DFT results

LAK run on ScGaAl2As4 (No. 139), on the lattice of ScInAl2As4 finished: calculated VBM–CBM gap = 0.0 eV
GGA-PBEsol run on ZrTaN2 (No. 164) finished: DOS near EF (about ±0.2 eV) = 0.424 states/eV per atom, mean magnitude of the group velocity on the Fermi surface = 4.938 10⁵ m/s
LDA+U run on tetragonal PbVO3, spins ferromagnetic finished: average volume per atom = 13 Å3/atom; vs experiment: PbVO3 (P4mm): volume = 13.53 Å³/atom (300 K, diffraction)
GFN1-xTB (tight binding) run on bismuth selenide (Bi2Se3) (No. 62), +2% biaxial strain in the (100) plane, other dimensions held finished: energy difference ΔE with respect to the unstrained lattice = 9.278 meV/atom, average in-plane stress (σxx + σyy)/2 (tensile > 0) = 2.795 GPa
PET-OMat-S (machine-learned potential) run on HfNiGeSi (No. 6), +1.2% biaxial strain in the (001) plane finished: average volume per atom = 16 Å3/atom
PET-OMat-S (machine-learned potential) run on ScLuO3 (No. 156) finished: average volume per atom = 12 Å3/atom
r²SCAN run on Pt2MnGa (No. 225) finished: magnetization M = 1.1 μB/atom
r²SCAN run on ordered PtSe0.5Te0.5, sheet, on the lattice of Pt2STe (remark: doubtful) finished: work function = 4.7 eV